monoclinic ordered In₀.₅Al₀.₅Te [No. 8], +3% uniaxial strain along [100] | HSE06 | lattice constant a: 7.105 Å | lattice constant b: 12.50 Å | lattice constant c: 6.866 Å | density: 5.016 g/cm³ | mean distance to the nearest neighbour: 2.779 Å | shortest distance from In to its first shell of neighbours: 3.253 Å
triclinic C₁₂H₃₆Cl₁₂O₆S₆Tc₃ [No. 2] | r²SCAN+rVV10 | lattice constant a: 8.567 Å | lattice constant b: 8.805 Å | lattice constant c: 13.69 Å | density: 1.997 g/cm³ | mean distance to the nearest neighbour: 1.408 Å | shortest distance from Cl to its first shell of neighbours: 2.307 Å [expt.: a = 8.703, b = 8.968, c = 13.901 Å (200 K, X-ray diffraction, on the paper's own axes)]
Mo3Pt5 [Pmm2], +1.2% uniaxial strain along [100] | r2SCAN | lattice constant a: 3.996 Å | lattice constant b: 5.478 Å | lattice constant c: 5.617 Å | density: 17.06 g/cm³ | mean distance to the nearest neighbour: 2.661 Å | shortest distance from Pt to its first shell of neighbours: 2.685 Å
orthorhombic CrCo [No. 62], at 20 GPa | r2SCAN | lattice constant a: 4.204 Å | lattice constant b: 3.879 Å | lattice constant c: 4.864 Å | density: 9.289 g/cm³ | mean distance to the nearest neighbour: 2.369 Å | shortest distance from Cr to its first shell of neighbours: 2.369 Å
monoclinic C₆H₅NO₃ [No. 11], at 1 GPa | HSE06+D3 | lattice constant a: 6.689 Å | lattice constant b: 5.861 Å | lattice constant c: 7.701 Å | density: 1.661 g/cm³ | mean distance to the nearest neighbour: 1.143 Å | shortest distance from C to its first shell of neighbours: 1.077 Å
tetragonal Al₃B₂Sb₅ [No. 119] | r2SCAN | lattice constant a: 4.082 Å | lattice constant c: 29.65 Å | density: 4.782 g/cm³ | mean distance to the nearest neighbour: 2.501 Å
monoclinic C₂N₂O₆S₂ [No. 15], at 6 GPa | r²SCAN+D3(BJ) | lattice constant a: 6.324 Å | lattice constant b: 7.322 Å | lattice constant c: 10.92 Å | density: 2.794 g/cm³ | mean distance to the nearest neighbour: 1.347 Å
rhombohedral La₂GeI₂ [No. 166], at 4 GPa | rev-vdW-DF2 | lattice constant a: 4.318 Å | lattice constant c: 30.85 Å | density: 6.043 g/cm³ | mean distance to the nearest neighbour: 3.090 Å | shortest distance from I to its first shell of neighbours: 3.220 Å | longest distance from I to its first shell of neighbours: 3.220 Å [expt.: La2GeI2 (3-layer polytype, R-3m) at ambient pressure: a = 4.465, c = 32.591 Å (diffraction)]
orthorhombic SnIn₂GeP₄ [No. 42] | r2SCAN | lattice constant a: 7.960 Å | lattice constant b: 9.393 Å | lattice constant c: 10.29 Å | density: 4.704 g/cm³ | mean distance to the nearest neighbour: 2.435 Å | shortest distance from Ge to its first shell of neighbours: 2.330 Å
orthorhombic Zr₃GeN [No. 63] | r2SCAN | lattice constant a: 3.495 Å | lattice constant b: 11.18 Å | lattice constant c: 8.643 Å | density: 7.086 g/cm³ | mean distance to the nearest neighbour: 2.377 Å
monoclinic CuSn₂Sb₃ [No. 8], -0.5% biaxial strain in the (001) plane | r2SCAN | lattice constant a: 7.697 Å | lattice constant b: 13.35 Å | lattice constant c: 7.763 Å | density: 5.878 g/cm³ | mean distance to the nearest neighbour: 2.664 Å | shortest distance from Cu to its first shell of neighbours: 2.522 Å
trigonal Ga₂Al₄Sb₃As₃ [No. 156] | r2SCAN | lattice constant a: 4.170 Å | lattice constant c: 20.67 Å | density: 4.468 g/cm³ | mean distance to the nearest neighbour: 2.525 Å
orthorhombic ScRhGa [No. 62] | PBEsol | lattice constant a: 6.568 Å | lattice constant b: 4.300 Å | lattice constant c: 7.055 Å | density: 7.253 g/cm³ | mean distance to the nearest neighbour: 2.578 Å
2H-ScCuO₂ [No. 194] | HSE06 | lattice constant a: 3.229 Å | lattice constant c: 11.40 Å | density: 4.531 g/cm³ | mean distance to the nearest neighbour: 1.908 Å | shortest distance from Cu to its first shell of neighbours: 1.837 Å | longest distance from Cu to its first shell of neighbours: 1.837 Å [expt.: a = 3.219, c = 11.404 Å (300 K, diffraction)]
Ga2AlB2As5 [P1], Cm order with 42% unlike pairs | r2SCAN | lattice constant a: 3.739 Å | lattice constant b: 5.300 Å | lattice constant c: 10.05 Å | density: 4.953 g/cm³ | mean distance to the nearest neighbour: 2.217 Å
orthorhombic VNiSi [No. 62], -1% biaxial strain in the (010) plane | r2SCAN | lattice constant a: 5.915 Å | lattice constant b: 3.535 Å | lattice constant c: 6.817 Å | density: 6.417 g/cm³ | mean distance to the nearest neighbour: 2.323 Å | shortest distance from Si to its first shell of neighbours: 2.241 Å [expt.: VNiSi (Pnma): a = 5.956 Å (powder, Guinier X-ray diffraction, on the paper's own axes)]
cubic Pb₂SnTiO₆ [No. 225] | r2SCAN | lattice constant a: 8.021 Å | density: 8.713 g/cm³ | mean distance to the nearest neighbour: 2.145 Å | shortest distance from Pb to another atom: 2.836 Å
Cu3Au-type PtNi₃ | PBEsol | lattice constant a: 3.599 Å | density: 13.22 g/cm³ | mean distance to the nearest neighbour: 2.545 Å | shortest distance from Pt to its first shell of neighbours: 2.545 Å | longest distance from Pt to its first shell of neighbours: 2.545 Å [expt.: a = 3.65 Å (L1_2)]
monoclinic Hf₂ZrSnS₈ [No. 10] | r²SCAN+rVV10 | lattice constant a: 5.911 Å | lattice constant b: 7.310 Å | lattice constant c: 6.326 Å | density: 5.002 g/cm³ | mean distance to the nearest neighbour: 2.546 Å | β of the conventional cell: 90.12 °
rhombohedral Ga₇P₂As₄Sb [No. 160], at 4 GPa | r2SCAN | lattice constant a: 3.944 Å | lattice constant c: 67.78 Å | density: 5.301 g/cm³ | mean distance to the nearest neighbour: 2.390 Å | mean distance from the Ga site to its 4 nearest neighbours: 2.418 Å
monoclinic FeCo₃Pd₃ [No. 8] | PBEsol | lattice constant a: 8.621 Å | lattice constant b: 2.641 Å | lattice constant c: 7.733 Å | density: 10.44 g/cm³ | mean distance to the nearest neighbour: 2.523 Å | β of the conventional cell: 94.56 °
triclinic V₂WO₈ [No. 1] | PBEsol | lattice constant a: 3.690 Å | lattice constant b: 3.874 Å | lattice constant c: 10.01 Å | density: 4.883 g/cm³ | mean distance to the nearest neighbour: 1.727 Å
rhombohedral copper aluminum diselenide (CuAlSe₂) [No. 160] | r2SCAN | lattice constant a: 3.973 Å | lattice constant c: 19.16 Å | density: 4.726 g/cm³ | mean distance to the nearest neighbour: 2.363 Å [expt.: CuAlSe2 (chalcopyrite, I-42d): density = 4.7 g/cm³]
cubic SrMoS₃ [No. 221] | r2SCAN | lattice constant a: 4.753 Å | density: 4.327 g/cm³ | mean distance to the nearest neighbour: 2.573 Å | shortest distance from Mo to its first shell of neighbours: 2.376 Å | longest distance from Mo to its first shell of neighbours: 2.376 Å
monoclinic Ga₂B₃N₅ [No. 8] | HSE06 | lattice constant a: 9.160 Å | lattice constant b: 2.767 Å | lattice constant c: 6.929 Å | density: 5.171 g/cm³ | mean distance to the nearest neighbour: 1.634 Å | β of the conventional cell: 117.8 °
tetragonal TiNb₂WCo₂ [No. 107] | r2SCAN | lattice constant a: 4.439 Å | lattice constant c: 17.93 Å | density: 10.06 g/cm³ | mean distance to the nearest neighbour: 2.652 Å | shortest distance from Ti to its first shell of neighbours: 2.606 Å | longest distance from Ti to its first shell of neighbours: 3.139 Å
Fe4Pd3Ni [I4/mmm], +1.6% biaxial strain in the (001) plane | PBEsol | lattice constant a: 3.759 Å | lattice constant c: 14.51 Å | density: 9.745 g/cm³ | mean distance to the nearest neighbour: 2.595 Å | shortest distance from Pd to its first shell of neighbours: 2.578 Å | longest distance from Pd to its first shell of neighbours: 2.658 Å
TiSnTaS6 [P3m1], +0.5% uniaxial strain along [11-20] | r²SCAN+D3(BJ) | lattice constant a: 3.482 Å | lattice constant c: 17.54 Å | density: 4.851 g/cm³ | mean distance to the nearest neighbour: 2.480 Å | shortest distance from Ti to its first shell of neighbours: 2.432 Å | longest distance from Ti to its first shell of neighbours: 2.441 Å
rhombohedral Ga₄B₃As₇ [No. 160] | HSE06 | lattice constant a: 3.737 Å | lattice constant c: 65.10 Å | density: 5.288 g/cm³ | mean distance to the nearest neighbour: 2.211 Å | shortest distance from As to its first shell of neighbours: 2.067 Å | longest distance from As to its first shell of neighbours: 2.447 Å
AlGaS2Se [Cmc21] | HSE06+D3 | lattice constant a: 3.663 Å | lattice constant b: 19.25 Å | lattice constant c: 5.920 Å | density: 3.816 g/cm³ | mean distance to the nearest neighbour: 2.301 Å | shortest distance from Ga to its first shell of neighbours: 2.218 Å
rhombohedral In₃Al₂P₃As₂ [No. 160] | r2SCAN | lattice constant a: 4.106 Å | lattice constant c: 50.46 Å | density: 4.335 g/cm³ | mean distance to the nearest neighbour: 2.483 Å | shortest distance from P to its first shell of neighbours: 2.357 Å | longest distance from P to its first shell of neighbours: 2.570 Å
VCo3 [Pm-3m] | r2SCAN | lattice constant a: 3.477 Å | density: 8.996 g/cm³ | mean distance to the nearest neighbour: 2.459 Å [expt.: a = 3.562 Å (polycrystal, X-ray diffraction)]